GeSiC2 (space group R3m), +2.4% biaxial strain in the (0001) plane by SCAN -> theoretical bandgap energy 0.86 eV
ScAgO2 (space group P6_3/mmc, hexagonal) by GW (G0W0 from PBEsol) -> theoretical bandgap energy 3.54 eV [experiment: ScAgO2 (R-3m): optical gap = 3.8 eV (powder, diffuse reflectance)]
GaBP2 (space group R3m, rhombohedral) by MS2 -> theoretical bandgap energy 0.76 eV
ordered AlP0.5As0.5 (space group P-4m2, tetragonal), biaxially strained by +1.5% in the (001) plane by HSEsol -> theoretical bandgap energy 1.84 eV
wulfenite (PbMoO4) (space group I41/a), on the lattice of BaMoO4 by GGA-PBEsol -> theoretical bandgap energy 2.98 eV
ordered In0.5Al0.5N (space group R3m, rhombohedral), biaxially strained by -3% in the (0001) plane by GGA-PBE -> theoretical bandgap energy 0.71 eV [experiment: In0.5Al0.5N (alloy, wurtzite, P63mc): optical gap = 2.56 eV (film, sputtered on sapphire, degenerate n-type 10^20-10^21 cm-3, Burstein-Moss shifted)]
Pd3Pb (space group Pm-3m) by WC -> theoretical bandgap energy 0.00 eV
rock-salt BaSe (space group Fm-3m, cubic), P = 8 GPa by GGA-PBEsol -> theoretical bandgap energy 1.44 eV [experiment: BaSe (NaCl type, Fm-3m) at ambient pressure: band gap = 3.42 eV (single crystal, 2 K, indirect, X conduction band to Gamma valence band)]
Au2SnIn (space group P3m1, trigonal) by GGA-PBE -> theoretical bandgap energy 0.00 eV
GaP, biaxially strained by +1.6% in the (001) plane by HSE06@PBE -> theoretical bandgap energy 1.98 eV [experiment: GaP (F-43m): band gap = 2.2 eV (p-type)]
α-LiAlO2 (space group R-3m), at 4.5 GPa by HSE06@PBE -> theoretical bandgap energy 8.62 eV
15R-SiC (space group R3m) by PBE+D3(BJ) -> theoretical bandgap energy 2.02 eV [experiment: band gap = 3.02 eV (15R)]
ZnO (space group F-43m, cubic), under uniaxial strain of +1.2% in the [110] direction by r²SCAN -> theoretical bandgap energy 1.08 eV [experiment: unstrained ZnO (zinc blende, F-43m): band gap = 3.27 eV]
hexagonal CdS by HSEsol -> theoretical bandgap energy 2.14 eV [experiment: band gap = 2.42 eV (wurtzite, at Γ)]
Mg2Si (space group Fm-3m, cubic), under uniaxial strain of +1.6% in the [111] direction by GW (G0W0 from PBE) -> theoretical bandgap energy 0.50 eV [experiment: unstrained Mg2Si (antifluorite, Fm-3m): band gap = 0.77 eV (0 K, indirect)]
ordered Sn0.25Si0.25Ge0.5 (space group P-4m2, tetragonal) by HSE -> theoretical bandgap energy 0.61 eV